Computed values

r2SCANh run on Tl8Ti8W7O40SF8 (#5) finished: calculated VBM–CBM gap = 3.82 eV
r²SCAN run on Au15Ag20Cr (#25) finished: formation energy from the elements = -0.05 eV per atom
the study of doping limits (r2SCAN, against HSE06's band edges) run on Ga2MgSiN4 (#31) finished: EF − EV at the p-type doping limit = 1.66 eV, n-type pinning energy below the CBM = 0.66 eV
r²SCAN run on V12Al3C8 (P63/mcm) finished: bulk modulus B0 = 212 GPa
r2SCAN+rVV10 run on thallium antimonide (#12) finished: modulus of elasticity in shear = 11 GPa, E-modulus = 29 GPa
r2SCAN+rVV10 run on Y5Sb4Se (#71) finished: calculated density = 5.91 g cm⁻³, energy relative to competing phases = 4 meV per atom, E_coh = 5.11 eV per atom, total DOS at the Fermi energy = 0.22 per eV per atom
r²SCAN run on Pb2O(SO4) (C2/m) finished: modulus of elasticity in shear = 15 GPa, E-modulus = 40 GPa
r²SCAN run on wurtzite MgSe (P63mc) finished: calculated VBM–CBM gap = 3.35 eV [measured: MgSe (zincblende, F-43m): band gap = 4.0 eV]
GGA-PBEsol run on TlCu4S3 (P4/mmm), (001) surface finished: specific surface energy = 0.20 J/m2
HSE run on chalcopyrite lithium indium diselenide finished: calculated minimum vertical gap between the valence and conduction bands = 2.57 eV [measured: LiInSe2 (orthorhombic, Pna21): band gap = 2.86 eV (direct)]
the study of doping limits (r2SCAN, against HSE06's band edges) run on chalcopyrite silver gallium telluride finished: n-type pinning energy below the CBM = 0.319 eV, EF − EV at the p-type doping limit = -0.31 eV
r²SCAN run on PdSnSe2 (Pbcm) finished: magnetic moment per atom = 0.00 μ_B/atom
r²SCAN run on CaSiSbP (#24) finished: calculated minimum vertical gap between the valence and conduction bands = 1.06 eV
r²SCAN run on Pt3In2 (P63/mmc) finished: calculated density = 14.34 g cm⁻³, energy relative to competing phases = -34 meV per atom, E_coh = 4.93 eV per atom, total DOS at the Fermi energy = 0.14 per eV per atom
a hybrid's calculation of manganese's light (HSE06 ΔSCF on r2SCAN+U's structure, scaled to measurement) run on SrMg2F6 (P-31m) finished: Mn²⁺ emission energy = 2.065 eV
r2SCAN+rVV10 run on Pd5Rh (#123) finished: max. atomic moment = 1.29 Bohr magnetons, saturation magnetisation μ_0M_s = 0.45 T, absolute value of the spin polarization at EF = 56 %, lowest energy among non-FM spin configurations, referenced to FM = 38 meV per magnetic atom
r2SCAN+rVV10 run on ZnHf3O (#63) finished: modulus of elasticity in shear = 92 GPa, E-modulus = 232 GPa
r²SCAN run on B2 NiMn(211) slab (#221) finished: specific surface energy = 2.30 J/m2
r²SCAN run on In9As8N (P1) finished: ΔE for the lowest-energy site swap of two unlike atoms = 2.25 eV
HSE run on ilmenite-type SnTiO3 finished: calculated minimum vertical gap between the valence and conduction bands = 2.35 eV
r²SCAN run on Zr3GaS3 (#11) finished: modulus of elasticity in shear = 48 GPa, E-modulus = 120 GPa
r²SCAN run on hexagonal yttrium oxysulfide finished: calculated density = 4.89 g cm⁻³, energy relative to competing phases = -105 meV per atom, E_coh = 6.89 eV per atom [measured: density = 4.9 g/cm³ (hexagonal)]
r²SCAN run on CrHg7Cs8H8F48 (#8) finished: formation energy from the elements = -1.82 eV per atom
HSE06, as a correction to r2SCAN+rVV10 run on silver indium telluride(110) slab (#122) finished: HSE06-calculated ionization energy (IE) = 5.45 eV, HSE06 electron affinity = 4.46 eV
r²SCAN run on Ba3Ca3Mo2N8 (P212121) finished: volume per atom = 18.2 Å³/atom
HSE run on orthorhombic perovskite lanthanum chromite finished: calculated minimum vertical gap between the valence and conduction bands = 4.44 eV, calculated Eg (with SOC) = 4.39 eV [measured: band gap = 3.21 eV (powder), optical gap = 3.4 eV (orthorhombic, optical measurement)]
r²SCAN run on Fe3MnTi2(10-12) slab (#194) finished: work function = 3.79 eV
HSE run on Sn15TiH64 (#1) finished: calculated VBM–CBM gap = 3.00 eV
HSE run on Ga2VO4 (Imma) finished: magnetic moment per atom = 0.00 μ_B/atom
r²SCAN run on B20 nickel monosilicide (#198) finished: modulus of elasticity in shear = 45 GPa, E-modulus = 125 GPa [measured: NiSi (Pnma): Young's modulus = 132 GPa (average for polycrystalline thin film)]
r2SCAN+D4 run on zirconium monotelluride(001) slab (#129) finished: work function = 3.65 eV
r²SCAN run on Bi2SrTe4 (#166) finished: high-frequency dielectric constant ε∞ (r2SCAN) = 13.67